Compound	Symmetry	Case	Theory	Remark	Result	experiment
Cl2 Cs2 F4 S1	No. 87	-	SG4	doubtful: it includes the strain energy of another functional's geometry	enthalpy of formation -1.75 eV per atom	-
Cd5 Hg1 S6	No. 156	-	SOGGA11-X	-	calculated bandgap 3.42 eV	-
B2 Nb1 O6 Rb1	No. 148	on the lattice of KB2NbO6	N12	-	minimum optical phonon frequency ω_min at the Γ point (imaginary modes negative) 89.01 1/cm; average ε∞ 3.561; directionally averaged long-wavelength refractive index 1.887; Δn (ne − no) -0.340	unstrained B2 Nb1 O6 Rb1 (phase not stated): refractive index = 1.777 (at 589 nm, middle principal value)
MnCo5As	P4/mmm	-	PBEsol	doubtful; without LO-TO splitting	highest phonon wavenumber at q = 0 (without LO–TO splitting) 321 1/cm	-
Pb1 Se1 Sn1 Te1	No. 25	-	r2SCAN	-	minimum optical phonon frequency ω_min at the Γ point (imaginary modes negative) 39.32 1/cm	-
o-HfO₂	No. 29	-	PBEsol	-	atomic volume 11.0 Å³/atom	HfO2 (P21/c): volume = 11.53 Å³/atom (diffraction)
Pb1 S1 Se1 Sn1	No. 8	-	MACE-MPA-0 (machine-learned potential)	-	bulk elastic modulus 37 GPa	-
Li3Sc3Ag3Al2Ga	Imm2	-0.5% biaxial strain in the (001) plane	r2SCAN	-	atomic volume 16.6 Å³/atom	-
Mo1 S1 Se1	No. 8	-	GFN1-xTB (tight binding)	doubtful: it relaxed to a cell whose proportions differ from the given one's by over 8%; without LO-TO splitting	highest phonon wavenumber at q = 0 (without LO–TO splitting) 370 1/cm	Mo1 S1 Se1 (Janus 2H-type monolayer, P3m1): highest zone-centre phonon = 444 cm⁻¹ (monolayer, 10 K, Raman)
Ta2 W5	No. 166	-	HSE06	-	calculated bandgap 0.00 eV	-
Ni5Cu	P4/mmm	on the lattice of Ni5Ag	PET-OMat-S (machine-learned potential)	-	minimum optical phonon frequency ω_min at the Γ point (imaginary modes negative) 92.31 1/cm	-
Ti2SSeTe2	Pm	-	r2SCAN+rVV10	-	density of states within about 0.2 eV of the Fermi energy 0.348 states/eV per atom	-
Ag1 Cu1 S1 Si1 Te3 Zn1	No. 1	+0.8% biaxial strain in the (001) plane	AM05	-	calculated bandgap 0.34 eV	-
Ca1 O4 Zn3	No. 115	-	PBEsol	-	c13 114.2 GPa; c33 132.1 GPa; c44 21.96 GPa; isotropic Poisson ratio (VRH) 0.410; polycrystalline longitudinal elastic wave velocity vl 5.708 km/s; isotropic aggregate VS 2.231 km/s	-
Sn1 Zn3	No. 166	-	PET-OMat-S (machine-learned potential)	-	Voigt–Reuss–Hill shear modulus 20.47 GPa; aggregate Young's modulus Y (VRH) 54.28 GPa; c11 83.69 GPa; c12 55.93 GPa; c13 15.11 GPa; c33 128.1 GPa	-
C2 F4 Lu3 Y1	No. 8	-	r2SCAN+D3(BJ)	doubtful	me* 0.54 mₑ	-
InS	P63/mmc	-	HSE06+D3	-	calculated direct band gap 1.776 eV	InS (β, orthorhombic): smallest direct gap = 2.58 eV
B19 VPt	No. 51	-1.6% uniaxial strain along [010]	MACE-MPA-0 (machine-learned potential)	-	strain energy Es 4.433 meV per atom; uniaxial stress (+ tensile, − compressive) -6.385 GPa	-
As5 Ga6 In1 Sb2	No. 44	at 1.5 GPa	PBEsol	-	minimum optical phonon frequency ω_min at the Γ point (imaginary modes negative) 28.79 1/cm	-
In1 Y5	No. 123	-	vdW-DF2	-	density of states within about 0.2 eV of the Fermi energy 1.367 states/eV per atom	-
Au2 Cu1 Zn3	No. 123	-	SevenNet-0 (machine-learned potential)	-	enthalpy of formation -0.18 eV per atom	-
Ca1 Ga6 Pt1	No. 123	-	PBEsol	-	volumetric mass density 7.282 g/cm^3; mean NN distance 2.609 Å; a-axis length 4.263 Å; average distance from the Pt site to its 8 nearest neighbors 2.561 Å	-
Fr2Li3I4Br	C2/m	-	PBEsol	-	enthalpy of formation -1.54 eV per atom	-
Co5 Nb1	No. 65	-	HISS	-	total magnetic moment per atom 1.48 Bohr magnetons per atom	-